[DFT (PBEsol)] In2Pt (Fm-3m), (001) biaxial strain, ε_∥ = +2%, ε_⊥ = 0 (remark: without LO-TO splitting): highest-frequency Γ mode without LO–TO splitting = 132 cm-1
[MACE-MPA-0 (machine-learned potential)] Pb2ScKO6 (Amm2) (remark: without LO-TO splitting): highest-frequency Γ mode without LO–TO splitting = 595 cm-1
[DFT (PBE)] ordered W0.5Mo0.5SSe, freestanding sheet, biaxially strained in plane by +3.2% (remark: without LO-TO splitting): highest-frequency Γ mode without LO–TO splitting = 404 cm-1
[DFT-LDA] ordered Ge0.375Si0.625 (Cm), uniaxial [100] strain of +1.5% (remark: without LO-TO splitting): highest-frequency Γ mode without LO–TO splitting = 487 cm-1
[DFT (PBEsol)] HfSiC2 (R3m) (remark: without LO-TO splitting): highest-frequency Γ mode without LO–TO splitting = 782 cm-1
[SevenNet-0+D3(BJ) (machine-learned potential)] ordered MoSe1.75Te0.25 (Pm) (remark: without LO-TO splitting): highest-frequency Γ mode without LO–TO splitting = 346 cm-1
[DFT (PBE)] Li3Ge2 (P4/mbm) (remark: without LO-TO splitting): highest-frequency Γ mode without LO–TO splitting = 407 cm-1
[DFT (PBE)] TaTe2, freestanding sheet (remark: without LO-TO splitting): highest-frequency Γ mode without LO–TO splitting = 217 cm-1
[DFT (PBE)] B20 CoSi (P213), +1% biaxial strain in the (001) plane (remark: without LO-TO splitting): highest-frequency Γ mode without LO–TO splitting = 419 cm-1 [measured: unstrained CoSi (B20 cubic, P213): highest zone-centre phonon = 423.4 cm⁻¹ (single crystal, 40 K, inelastic neutron scattering)]
[DFT (PBEsol)] Sc4In3N7 (C2/m) (remark: without LO-TO splitting): highest-frequency Γ mode without LO–TO splitting = 603 cm-1
[PET-OMat-S (machine-learned potential)] FeNaAs (P4/nmm), uniaxial [001] strain of -2% (remark: without LO-TO splitting): highest-frequency Γ mode without LO–TO splitting = 279 cm-1 [measured: unstrained FeNaAs (P4/nmm): highest zone-centre phonon = 281 cm⁻¹ (single crystal, polarised Raman scattering)]
[DFT (PBEsol)] cubic BAs, -1.6% equibiaxial strain in (001) (remark: without LO-TO splitting): highest-frequency Γ mode without LO–TO splitting = 711 cm-1 [measured: unstrained BAs (zinc blende, F-43m): highest zone-centre phonon = 698 cm⁻¹ (single crystal, 294 K, Raman spectroscopy)]
[DFT-LDA] CuNaSe (P4/nmm), uniaxial [110] strain of -1% (remark: without LO-TO splitting): highest-frequency Γ mode without LO–TO splitting = 211 cm-1
[PBE+D3(BJ)] AuSbS2 (P4mm) (remark: without LO-TO splitting): highest-frequency Γ mode without LO–TO splitting = 319 cm-1
[PET-OMat-S (machine-learned potential)] NiHf3Si4 (Pm) (remark: without LO-TO splitting): highest-frequency Γ mode without LO–TO splitting = 417 cm-1
[DFT-LDA] wurtzite GaN (P63mc) (remark: without LO-TO splitting): highest-frequency Γ mode without LO–TO splitting = 698 cm-1 [measured: highest zone-centre phonon = 692 cm⁻¹ (300 K, inelastic x-ray scattering)]
[DFT (PBE)] MgSrLi2P2O8 (P-3) (remark: without LO-TO splitting): highest-frequency Γ mode without LO–TO splitting = 1051 cm-1
[PET-MAD-S 1.6 (machine-learned potential)] ZrNb3Si4 (Pm) (remark: without LO-TO splitting): highest-frequency Γ mode without LO–TO splitting = 450 cm-1
[DFT-LDA] Zr3CN (R3c) (remark: without LO-TO splitting): highest-frequency Γ mode without LO–TO splitting = 590 cm-1
[GFN1-xTB (tight binding)] Ti5C2N3 (R-3m) (remark: without LO-TO splitting): highest-frequency Γ mode without LO–TO splitting = 539 cm-1
[rev-vdW-DF2] La2GeCl2 (R-3m) (remark: without LO-TO splitting): highest-frequency Γ mode without LO–TO splitting = 201 cm-1
[DFT (PBEsol)] L10 FeNi (remark: without LO-TO splitting): highest-frequency Γ mode without LO–TO splitting = 302 cm-1
[DFT (PBE)] ZrMoCN (R3m) (remark: without LO-TO splitting): highest-frequency Γ mode without LO–TO splitting = 619 cm-1
[DFT (PBEsol)] SiO2 (Ama2), (100) biaxial strain, ε_∥ = +2%, ε_⊥ = 0 (remark: without LO-TO splitting): highest-frequency Γ mode without LO–TO splitting = 1195 cm-1 [measured: unstrained SiO2 (rutile (stishovite), P42/mnm): highest zone-centre phonon = 967 cm⁻¹ (Raman scattering)]
[PET-MAD-S 1.6 (machine-learned potential)] W3TaSi8 (C2/m) (remark: without LO-TO splitting): highest-frequency Γ mode without LO–TO splitting = 434 cm-1
[PET-OMat-S (machine-learned potential)] Bi4Pt (P4/nbm) (remark: without LO-TO splitting): highest-frequency Γ mode without LO–TO splitting = 99 cm-1
[PET-OMat-S (machine-learned potential)] Co2PdPtSi4 (Pm) (remark: without LO-TO splitting): highest-frequency Γ mode without LO–TO splitting = 407 cm-1
[DFT (PBE)] K2CuAs (Cmcm), at 4.5 GPa (remark: without LO-TO splitting): highest-frequency Γ mode without LO–TO splitting = 297 cm-1
[PBE+D3] A-type Lu2O3 (P-3m1), -0.75% equibiaxial strain in (0001) (remark: without LO-TO splitting): highest-frequency Γ mode without LO–TO splitting = 536 cm-1 [measured: unstrained Lu2O3 (Ia-3): highest zone-centre phonon = 612 cm⁻¹ (Raman)]
[DFT (PBEsol)] wurtzite AlN (P63mc) (remark: without LO-TO splitting): highest-frequency Γ mode without LO–TO splitting = 715 cm-1 [measured: AlN (F-43m): highest zone-centre phonon = 646 cm⁻¹ (film, infrared spectroscopic ellipsometry)]
[r2SCAN meta-GGA] SnSi5C6 (P3m1) (remark: without LO-TO splitting): highest-frequency Γ mode without LO–TO splitting = 954 cm-1
[MACE-MPA-0 (machine-learned potential)] LaYAl2O6 (P4/mmm) (remark: without LO-TO splitting): highest-frequency Γ mode without LO–TO splitting = 738 cm-1